Simulation summary

compound & symmetry & case & theory & remark & result & measured \\
\hline
orthorhombic BaMg$_{2}$Bi$_{2}$ & Pnma, #62 & temperature: 600, bands: hse06, carriers: electrons, doping: 19 & strained cells' levels (r2SCAN, without spin-orbit coupling) & - & deformation potential Ξ of the conduction band 2.7 eV & - \\
Bi2Sn2Te3 & R-3m & - & rev-vdW-DF2 & - & ρ$_{calc}$ 7.49 g/cm^3; formation energy ΔE$_{cp}$ relative to the most competing phases 67 meV per atom; density of states at the Fermi energy 0.69 per eV per atom & - \\
MgPtGe & F-43m & - & GGA-PBEsol & - & ΔH$_{f}$ -0.6 eV atom⁻¹ & - \\
orthorhombic Sr$_{2}$PbTi$_{4}$SnO$_{12}$ & Pmm2, #25 & - & r2SCAN, at 0 K, by one route & - & P$_{sp}$ 117.1 μC/cm² & - \\
spinel CuIn$_{5}$S$_{8}$ & - & - & HSE & - & calculated direct gap E$_{g}$^dir 1.16 eV & CuIn5S8 (alloy, Fd-3m): smallest direct gap = 1.62 eV (300 K, photoresponse edge of a surface barrier) \\
hexagonal CdCN$_{2}$ & P6$_{3}$/mmc, #194 & - & HSE & - & calculated band gap 3.5 eV & - \\
tetragonal Cd$_{4}$BeSe$_{5}$ & I$\bar{4}$, #82 & - & r2SCAN+rVV10 & - & ρ$_{calc}$ 5.54 g/cm^3; formation energy ΔE$_{cp}$ relative to the most competing phases 15 meV per atom; atomization energy per atom 3.03 eV atom⁻¹ & - \\
cubic LiCoO2 & Fd-3m, cubic & - & r2SCAN+U & - & atomic volume 8 A^3/atom & LiCoO2 (R-3m): volume = 8.06 Å³/atom (diffraction) \\
cubic Ba$_{2}$MgTaO$_{6}$(311) surface & Fm$\bar{3}$m, #225 & - & r2SCAN+rVV10 & - & specific surface energy 1.2 J/m2 & - \\
hexagonal Cs$_{3}$TaO$_{4}$ & P6$_{3}$mc, #186 & - & PBE0 & - & calculated direct gap E$_{g}$^dir 5.00 eV; ρ$_{calc}$ 4.77 g/cm^3; formation energy ΔE$_{cp}$ relative to the most competing phases 18 meV per atom & - \\
cubic In$_{3}$TaSe$_{4}$ & I$\bar{4}$3m, #217 & - & B3LYP & - & ΔH$_{f}$ -0.7 eV atom⁻¹ & - \\
monoclinic K$_{2}$Se$_{5}$ & C2/m, #12 & - & r²SCAN & - & ρ$_{calc}$ 3.94 g/cm^3; formation energy ΔE$_{cp}$ relative to the most competing phases 27 meV per atom; atomization energy per atom 2.71 eV atom⁻¹ & - \\
LiMnO4 & Cmcm & - & r²SCAN & - & ρ$_{calc}$ 2.93 g/cm^3; formation energy ΔE$_{cp}$ relative to the most competing phases 146 meV per atom; atomization energy per atom 4.20 eV atom⁻¹ & - \\
hexagonal AlB$_{2}$ & P6/mmm, #191 & - & anisotropic Eliashberg theory in PBEsol & - & critical temperature within the anisotropic Migdal–Eliashberg formalism 2.4 K & - \\
monoclinic Hf$_{3}$Ti$_{4}$GeO$_{16}$ & P2/c, #13 & - & r²SCAN & - & magnetic moment 0.0 Bohr magnetons per atom & - \\
monoclinic Zr$_{2}$Ta$_{2}$O$_{9}$ & Pm, #6 & - & HSE & - & calculated direct gap E$_{g}$^dir 4.64 eV; ρ$_{calc}$ 6.28 g/cm^3 & - \\
CaGe2As2 & R-3m & - & r2SCAN+rVV10 & - & atomic volume 22 A^3/atom & - \\
Zn2AlTaN4 & Pna21 & - & r²SCAN & - & κ$_{ph}$,a (300 K, r2SCAN BTE) 33.95 W/(m·K); component of the lattice thermal conductivity tensor along b at 300 K (DFT-r2SCAN, BTE) 38.05 W/(m·K); c-axis phonon thermal conductivity κ$_{ph}$ at T = 300 K (Boltzmann transport equation, r²SCAN meta-GGA) 40.43 W/(m·K); Λ$_{50}$ at 300 K (phonon BTE, r2SCAN) 311.9 nm; average lattice thermal conductivity κ$_{L}$ at 300 K without isotope scattering (Boltzmann transport equation, r2SCAN) 38.48 W/(m·K); fractional four-phonon contribution to the inverse lifetime of heat-carrying phonons at 300 K from Boltzmann transport theory at the r2SCAN level 4.9 % & - \\
monoclinic CeSn$_{7}$O$_{16}$ & P2$_{1}$/c, #14 & - & HSE & - & magnetic moment 0.0 Bohr magnetons per atom & - \\
wurtzite AlAs & P63mc & temperature: 300, bands: hse06, carriers: holes, doping: 19 & AMSET (r2SCAN's bands fitted to HSE06's, with spin-orbit coupling) & - & hole mobility at 300 K (AMSET) 176 cm²/(V s); hole drift mobility along the second-best axis at T = 300 K from AMSET 217 cm²/(V s); Fröhlich scattering fraction for holes in the impurity-free crystal at 300 K 89 %; hole POP scattering rate at 300 K (undoped crystal) 14.0 per ps; hole mobility at p = 10¹⁹ cm⁻³ and 300 K (AMSET) 73 cm²/(V s); AMSET-predicted p-type electrical conductivity at a carrier density of 10¹⁹ cm⁻³ and T = 300 K 116 S/cm & AlAs (zincblende, F-43m): hole mobility = 100 cm²/(V s) \\
monoclinic KCuO$_{2}$ & C2/m, #12 & - & r2SCAN+U & - & ΔH$_{f}$ -1.1 eV atom⁻¹ & - \\
rhombohedral Ti$_{7}$Cd$_{3}$C$_{4}$ & R$\bar{3}$m, #166 & - & r²SCAN & - & electron-phonon resistivity at 300 K along the direction of highest conductivity 23.67 micro-ohm cm & - \\
Sc10O6Se9 & C2/m & (130) surface & r2SCAN+rVV10 & perhaps lowered by a distortion & specific surface energy 0.8 J/m2 & - \\
orthorhombic BeGeP$_{2}$ & Pna2$_{1}$, #33 & - & r²SCAN & - & modulus of rigidity 70 GPa; elastic modulus 168 GPa & - \\